Simulation summary

optB86b-vdW predicts that trigonal NbMoSeTe₃ in P3m1 (remark: doubtful: a missing or small moment may come from starting with too little spin, or none) has a magnetic moment of 0.01 Bohr magnetons per atom.

HSE06 hybrid DFT predicts that trigonal lutetium oxyselenide (Lu₂O₂Se) in P3̄m1 has a calculated electronic band gap of 3.03 eV.

DFT (PBEsol) gives orthorhombic PbYAgS₂Se in Cmcm a mean high-frequency relative permittivity of 10.87 and a static refractive index n(0) averaged over directions of 3.297.

DFT-LDA gives monoclinic Ga₂Al₂B₂Sb₃P₃ in C2 (remark: doubtful: it includes the strain energy of another functional's geometry) an energy of mixing ΔE_mix (reference states: GaAlBP₃ and GaAlBSb₃, both in space group Imm2) of 42.42 meV per atom.

HSEsol gives La3Y3Hg3Mg2Al in Imm2 a DOS within ~0.4 eV of EF of 0.690 states/eV per atom.

DFT (PBEsol) gives Rb4K2Au4BrCl in Imm2 a formation energy of -0.69 eV atom⁻¹.

DFT-LDA predicts that orthorhombic Fe₃Ga in Immm has a volume per atom of 10.9 Å^3/atom. When Fe3Ga (Pm-3m) is measured, the volume is 12.45 Å³/atom (diffraction).

PET-OMat-S (machine-learned potential) predicts that rhombohedral InAl₃AsSb₃ in R3m has a Voigt–Reuss–Hill shear modulus of 26.77 GPa, a Young's modulus (Voigt–Reuss–Hill average) of 67.91 GPa, an elastic stiffness coefficient c11 of 90.03 GPa, an elastic stiffness coefficient c12 of 32.14 GPa, an elastic stiffness coefficient c13 of 25.35 GPa and an elastic stiffness coefficient c33 of 94.56 GPa.

HSE06 hybrid DFT predicts that BaSr2Pb3SeS5 in Cm has a formation energy of -1.43 eV atom⁻¹.

PET-OMat-S (machine-learned potential) gives orthorhombic In₄GaAsSb₄ in Imm2 (at p = 3 GPa) (remark: without LO-TO splitting) a maximum zone-center phonon frequency (no LO-TO splitting) of 211 cm^-1.

PBEsol+SOC predicts that cubic ScCu₅ in F4̄3m has a calculated electronic band gap of 0.00 eV.

HSE06 hybrid DFT predicts that orthorhombic Mg₂Ni₄AsP₃ in Amm2 (shear strain of +1.8% between the [100] and [001] directions) has a calculated electronic band gap of 0.00 eV.